We ran DFT (r2SCAN) on the (11-22) surface of ZrO2 [P63/mmc] (remark: perhaps lowered by a distortion) and found that its surface energy is 0.61 J/m^2. Experimentally, ZrO2 (monoclinic, P21/c) has a mean surface energy of 1.9 J/m² (surface enthalpy, derived from calorimetric data).

When Y2Ni2S5 [Cmcm] is calculated with r2SCAN+rVV10, the V/N is 19.1 Å³/atom.

We ran hybrid DFT (HSE06) on Tc2Li4ON4 [Pmma, no. 51] and found that its calculated smallest direct gap is 2.35 eV, its theoretical density is 4.64 g/cc and its energy relative to competing phases is 83 meV per atom.

When V4C3 [I4/mmm, no. 139] is calculated with DFT (r2SCAN), the theoretical density is 5.71 g/cc, the crystal binding energy relative to isolated atoms is 6.48 eV atom⁻¹ and the density of states at the Fermi level is 0.472 per eV per atom.

We ran r2SCAN+rVV10 on Bi2Ni2S5 [C2/m] and found that its maximum local magnetic moment is 1.33 Bohr magnetons, its net magnetization is 0.00 T and its E(lowest non-FM order) − E(FM) is -102 meV per magnetic atom.

We ran r2SCAN+rVV10 on the (102) surface of PbGeAs2 [I-42d] and found that its valence band maximum below the vacuum level is 4.91 eV.

We ran a test of r2SCAN+U's magnetic order (no splitting calculated) on hexagonal tungsten bronze ferric fluoride and found that its HSE06-calculated average altermagnetic (AM) splitting of opposite-spin bands is 0.000 eV.

When beryllium silicon nitride (BeSiN2) [Pmc2_1, no. 26] is calculated with AFQMC on the volume (with the RPA's size correction and r2SCAN's curve), the V_AFQMC is 8.35 Å³/atom and the bulk modulus from auxiliary-field quantum Monte Carlo is 238 GPa. As measured, BeSiN2 (Pna21) has a volume of 8.36 Å³/atom (diffraction).

We ran vdW-DF-cx on germanium(II) telluride (GeTe) [R3m, no. 160] and found that its total magnetic moment per atom is 0.00 μB/atom.

When Bi2PdMn2 [F-43m, no. 216] (compare: mixture) is calculated with BEEF-vdW against the same mixture relaxed again, the ΔE vs. competing-phase mixture (BEEF-vdW) is 141 meV per atom.

We ran DFT (r2SCAN) on La3MoO6 [P-1] and found that its maximum local magnetic moment is 1.30 Bohr magnetons and its net magnetization is 0.20 T.

We ran DFT (r2SCAN) on PdFe2Mn [I-4m2, no. 119] and found that its maximum local magnetic moment is 3.74 Bohr magnetons, its net magnetization is 2.13 T, its modulus of the electron spin polarization P(E_F) is 58 % and its E(lowest non-FM order) − E(FM) is 55 meV per magnetic atom.